DFT results

Formula	Space group	Case	expt.	Theory	Remark	Result
rhombohedral tetraaluminium tricarbide	-	-	volume 11.42 Å³/atom (diffraction)	GGA-PBEsol	-	volume 11 Å³/atom
AgCuAl₂	P-6m2	biaxial ε∥ = -1%, (0001) plane	-	EAM (force field)	doubtful: it relaxed to a cell whose proportions differ from the given one's by over 8%	lowest optical phonon at the zone centre (negative if imaginary) 55.00 cm⁻¹
moly disulfide	-	sheet	-	GGA-PBE	-	ionization energy 5.9 eV
body-centered cubic gold	-	-	-	GGA-PBE	-	mean Fermi velocity 13.77 10⁵ m/s; elastic constant C11 136.2 GPa; elastic constant C12 146.6 GPa; elastic constant C44 59.96 GPa
Na₄Fe₃ZnAs₄	Pmm2	-	-	GGA-PBE	-	longest distance from Fe to its first shell of neighbours 2.889 Å
calcium diiodide	Pnnm	-	CaI2 (P-3m1): band gap 6.0 eV	PBEsol0	-	computed band gap 5.2 eV
germanium(II) telluride	-	sheet, strained +2% along both in-plane axes	-	rSCAN	-	ionization energy 4.7 eV
CsKNi₂F₆	P4/mmm	-	-	PBE+U	-	computed gap between filled and empty bands at the mesh's k-points, which can be wider than the band gap (0 if under 0.1 eV) 5.30 eV
InB₃P₄	P-43m	-	-	PET-MAD-S 1.6 (machine-learned potential)	-	formation energy 0.0 eV/atom
MgZnSc4O8	F-43m	-2.4% uniaxial strain along [001]	-	rev-vdW-DF2	-	hole mass (harmonic mean over directions) 1.262 m_e
BaNi₂P₂	I4/mmm	biaxial ε∥ = +1%, (001) plane	unstrained BaNi2P2 (I4/mmm): a = 3.947, c = 11.82 Å	GGA-PBE	-	lattice constant a 3.993 Å; lattice constant c 11.83 Å; density 5.573 g/cm³; mean distance to the nearest neighbour 2.489 Å; shortest distance from Ba to its first shell of neighbours 3.403 Å; longest distance from Ba to its first shell of neighbours 4.017 Å
Ag2CuSn	P21/m	+0.5% uniaxial strain along [001]	-	GGA-PBEsol	-	density of states within about 0.2 eV of the Fermi level 0.249 states/eV per atom; energy relative to the unstrained cell 0.053 meV/atom; uniaxial stress, positive in tension 0.192 GPa
sinoite (disilicon dinitride oxide)	-	+2% [001] uniaxial strain	unstrained Si2N2O (orthorhombic, Cmc21): static permittivity 6.1 (ceramic, sintered with Li2O additive)	GGA-PBEsol	-	static dielectric constant 6
w-boron nitride	P6₃mc	biaxial ε∥ = +1.5%, (0001) plane	-	GFN1-xTB (tight binding)	-	energy relative to the unstrained cell 8.490 meV/atom; mean in-plane stress, positive in tension 14.88 GPa
KNbH3	Pm-3m	-1% biaxial strain in the (111) plane	-	GGA-PBE	without LO-TO splitting	highest zone-center phonon frequency 1344 cm-1
dipotassium monosulfide	Fm-3m	-	-	GW (G₀W₀@PBEsol)	-	computed smallest direct gap 4.053 eV